{"compound": "MnFeNi2", "space_group": "C2/m", "method": "DFT-PBE", "remark": "not the ground state", "mean atomic volume [Å3/atom]": 11.3}
{"compound": "CaAl2Ge2", "space_group": "P-3m1", "lab value": "volume = 21.68 Å³/atom (293 K, diffraction)", "method": "DFT-PBEsol", "mean atomic volume [Å3/atom]": 21.2}
{"compound": "copper", "lab value": "volume = 11.81 Å³/atom (diffraction)", "method": "DFT-PBE", "mean atomic volume [Å3/atom]": 11.9}
{"compound": "AlGaPAs", "space_group": "Fmm2", "method": "PET-OMat-S (machine-learned potential)", "mean atomic volume [Å3/atom]": 22.2}
{"compound": "trigonal Te", "space_group": "P3221", "lab value": "volume = 33.77 Å³/atom (diffraction)", "method": "DFT-PBE", "mean atomic volume [Å3/atom]": 34.6}
{"compound": "TaVS5", "space_group": "I4mm", "method": "PET-OMAD-S (machine-learned potential)", "mean atomic volume [Å3/atom]": 30.8}
{"compound": "TaSiC2", "space_group": "P3m1", "system": "+1.2% biaxial strain in the (0001) plane", "method": "PET-OMat-S (machine-learned potential)", "mean atomic volume [Å3/atom]": 12.6}
{"compound": "NbBGe2", "space_group": "P3m1", "method": "DFT-r2SCAN", "mean atomic volume [Å3/atom]": 17.2}
{"compound": "Ca2OBr2", "space_group": "Cmmm", "method": "SevenNet-0 (machine-learned potential)", "mean atomic volume [Å3/atom]": 23.6}
{"compound": "Pt2Co2SiTi3", "space_group": "Pm", "method": "PET-OMat-S (machine-learned potential)", "mean atomic volume [Å3/atom]": 14.3}
{"compound": "YScN2", "space_group": "P-1", "method": "PET-MAD-S 1.6+D3(BJ) (machine-learned potential)", "mean atomic volume [Å3/atom]": 12.9}
{"compound": "shandite (Ni3Pb2S2)", "lab value": "volume = 17.51 Å³/atom (diffraction)", "method": "DFT (LDA)", "mean atomic volume [Å3/atom]": 16.6}
{"compound": "ordered PdSe0.75S1.25", "space_group": "R3", "system": "+1% biaxial strain in the (10-10) plane", "method": "PET-OMat-S (machine-learned potential)", "mean atomic volume [Å3/atom]": 18.8}
{"compound": "GaIn2BP4", "space_group": "Cm", "system": "at 4 GPa", "method": "SevenNet-l3i5 (machine-learned potential)", "mean atomic volume [Å3/atom]": 19.6}
{"compound": "Y2In3GaAs6", "space_group": "Pmm2", "system": "at 4 GPa", "method": "DFT (LDA)", "mean atomic volume [Å3/atom]": 20.9}
{"compound": "Rb6Cl5Br", "space_group": "Cmmm", "method": "DFT-PBEsol", "mean atomic volume [Å3/atom]": 30.0}
{"compound": "NbPtSe4", "space_group": "P2/m", "method": "GFN1-xTB (tight binding)", "mean atomic volume [Å3/atom]": 18.2}
{"compound": "GeHfO4", "space_group": "P21/c", "lab value": "GeHfO4 (I41/a): volume = 10.34 Å³/atom (diffraction)", "method": "DFT-r2SCAN", "mean atomic volume [Å3/atom]": 10.9}
{"compound": "NiPd3Ge4", "space_group": "Pm", "method": "DFT-PBEsol", "mean atomic volume [Å3/atom]": 15.2}
{"compound": "ordered Zn0.5Hg0.5I2", "space_group": "P-4m2", "method": "PBE+D3(BJ)", "mean atomic volume [Å3/atom]": 37.9}
{"compound": "Pb3HfNb2O9", "space_group": "P4/mmm", "system": "at 10 GPa", "method": "PET-OMat-S (machine-learned potential)", "mean atomic volume [Å3/atom]": 13.3}
{"compound": "In4Al2P5Sb", "space_group": "Pm", "system": "-4.5% uniaxial strain along [001]", "method": "PBE+D3(BJ)", "mean atomic volume [Å3/atom]": 24.5}
{"compound": "MoAl2", "space_group": "I4/mmm", "method": "DFT-PBE", "mean atomic volume [Å3/atom]": 15.5}
{"compound": "LuYAl2O6", "space_group": "Imm2", "method": "DFT-r2SCAN", "mean atomic volume [Å3/atom]": 10.0}
{"compound": "ordered Si0.5Ge0.5", "space_group": "Imm2", "system": "-0.8% uniaxial strain along [100]", "method": "DFT-PBEsol", "mean atomic volume [Å3/atom]": 21.2}
{"compound": "tetragonal SrSnO3", "space_group": "I4/mcm", "system": "+1.5% uniaxial strain along [001]", "lab value": "unstrained SrSnO3 (Pnma): volume = 13.07 Å³/atom (diffraction)", "method": "PET-OMat-S (machine-learned potential)", "mean atomic volume [Å3/atom]": 13.8}
{"compound": "TiO2", "space_group": "Fd-3m", "system": "-2.4% biaxial strain in the (001) plane", "lab value": "unstrained TiO2 (P42/mnm): volume = 10.38 Å³/atom (diffraction)", "method": "GFN1-xTB (tight binding)", "mean atomic volume [Å3/atom]": 20.9}
{"compound": "hcp cadmium metal", "lab value": "volume = 21.59 Å³/atom (diffraction)", "method": "DFT-PBEsol", "mean atomic volume [Å3/atom]": 21.1}
{"compound": "TiVCN", "space_group": "P3m1", "method": "PET-OMat-S (machine-learned potential)", "mean atomic volume [Å3/atom]": 9.5}
{"compound": "In4GaAlP6", "space_group": "Cm", "method": "DFT-PBEsol", "mean atomic volume [Å3/atom]": 23.6}
{"compound": "W6CdSiSe6", "space_group": "P-6", "method": "PET-OMat-S (machine-learned potential)", "mean atomic volume [Å3/atom]": 20.4}
{"compound": "ordered GaP0.5As0.5", "space_group": "F-43m", "method": "DFT (LDA)", "mean atomic volume [Å3/atom]": 21.2}